DFT results

1. TaAsO₅ (space group P4/nmm), -3.6% strain along [110], no Poisson relaxation: HSE06 calculated smallest direct gap 6.223 eV, energy relative to the unstrained cell 12.84 meV/atom, uniaxial stress, positive in tension -9.027 GPa
2. ordered Sn₀.₅Ge₀.₅O₂ (space group I4̄m2), ε_biax = +1% in the (001) plane: HSE06 calculated smallest direct gap 3.723 eV
3. YBr₂Cl (space group P1): HSE06+D3(BJ) calculated smallest direct gap 5.275 eV, hole mass (harmonic mean over directions) 1.078 m_e
4. ScGaCO (space group R3̄m): mBJ calculated smallest direct gap 1.784 eV
5. Cd₃Hg₃SeTe₅ (space group Pmm2): HSE06 calculated smallest direct gap 0.604 eV
6. delafossite AgAlO₂ (space group R3̄m), biaxially strained by +1% in the (0001) plane, cell otherwise fixed: vdW-DF calculated smallest direct gap 3.133 eV
7. HfSeH₂ (space group R3m): WC calculated smallest direct gap 0.537 eV
8. zinc-blende BeSe, applied [001]–[110] shear of +1.5%: r²SCAN calculated smallest direct gap 4.931 eV; vs observed: unstrained BeSe (zincblende, F-43m): smallest direct gap 5.5 eV (direct gap at zone centre)
9. Li₂TlBiBr₆ (space group R3̄): HSE06 calculated smallest direct gap 3.683 eV
10. K₃AgBr₂ (space group I4/mmm): PBEsol calculated smallest direct gap 1.912 eV
11. β-cristobalite-type GeO₂ (space group I4̄2d), +2.4% strain along [001], no Poisson relaxation: r²SCAN-L calculated smallest direct gap 4.124 eV; vs observed: unstrained GeO2 (rutile, P42/mnm): band gap 4.68 eV (10 K, optical absorption)
12. MgAl₂SnO₆ (space group R3), ε_biax = +1% in the (0001) plane: r²SCAN calculated smallest direct gap 4.063 eV
13. CsPbInCl6 (space group P312), -0.8% uniaxial strain along [11-20]: HSE06 calculated smallest direct gap 4.813 eV, energy relative to the unstrained cell 0.078 meV/atom, uniaxial stress, positive in tension -0.082 GPa
14. ordered Cs₀.₅K₀.₅HS (space group Pm), ε_biax = -1% in the (100) plane: evGW@r²SCAN calculated smallest direct gap 6.407 eV
15. CaBeSi₂N₄ (space group I4̄): r²SCAN+D4 calculated smallest direct gap 3.892 eV
16. CaMgPH (space group R3̄m): HSE03 calculated smallest direct gap 2.947 eV
17. H (space group Pa3̄): vdW-DF calculated smallest direct gap 10.12 eV; vs observed: H2 (P63/mmc): band gap 14.5 eV (vacuum-ultraviolet absorption)
18. LaScGe₂O₇ (space group C2): r²SCAN50 calculated smallest direct gap 9.199 eV
19. Ba₂Ca₂P₂O (space group I4/mmm): DD-r²SCANH calculated smallest direct gap 1.539 eV
20. Tl₃VO₄ (space group Imm2), +0.75% uniaxial strain parallel to [100]: GW (G₀W₀@HSE06) calculated smallest direct gap 4.243 eV
21. SrClBr (space group R3̄m): AM05 calculated smallest direct gap 4.984 eV
22. ordered K₀.₅Na₀.₅BaBr₃ (space group R3), biaxially strained by +1.5% in the (0001) plane, cell otherwise fixed: evGW@r²SCAN calculated smallest direct gap 7.562 eV
23. InN (space group R3m): HSE06 calculated smallest direct gap 0.549 eV; vs observed: InN (P63mc): band gap 0.68 eV (300 K, direct)
24. TlSbF₆ (space group C2/m), ε_biax = -1% in the (001) plane: PBEsol calculated smallest direct gap 4.388 eV